Calculations on InB₃P₄ (Cm, monoclinic) with PBEsol yield an enthalpy of formation of 0.1 eV atom⁻¹. With PET-MAD-S 1.6 (machine-learned potential), we obtain for CdHg2ZnTe4 (R3m) a lowest zone-centre optic mode frequency (negative when imaginary) of 17.22 1/cm. Calculations on Hf₂Sn₃S₆Se₄ (P3m1, trigonal) (under 3 GPa pressure) with HSE06+D3 yield an a of 3.648 Å, a lattice constant c of 28.79 Å, a D_calc of 6.111 g/cm³, a mean NN distance of 2.568 Å, a shortest center-to-vertex distance in the Se coordination polyhedron of 2.643 Å and a longest Se bond length in the first coordination shell of 2.646 Å. With HSE06, we obtain for Ti₂TaRh (Ama2, orthorhombic) (remark: doubtful: it includes the strain energy of another functional's geometry) an enthalpy of formation of -0.5 eV atom⁻¹. Calculations on cubic K₂TeBr₆ with PBEsol yield a cell volume per atom of 33 A^3/atom. Experimentally, it has a volume of 34.47 Å³/atom (diffraction). With r²SCAN, we obtain for VRh₃ (P6₃/mmc, hexagonal) (using the VCu₃ cell parameters) a mean NN distance of 2.576 Å and a mean distance d_avg of the 12 nearest atoms from the Rh site of 2.605 Å. With r²SCAN, we obtain for In8Bi2AsP3 (Pm) a mean first-shell distance ⟨R⟩ for the In site of 2.908 Å. With HSE06, we obtain for AgZnTe₂ (I4̄2d, tetragonal) a calculated bandgap energy of 0.0 eV.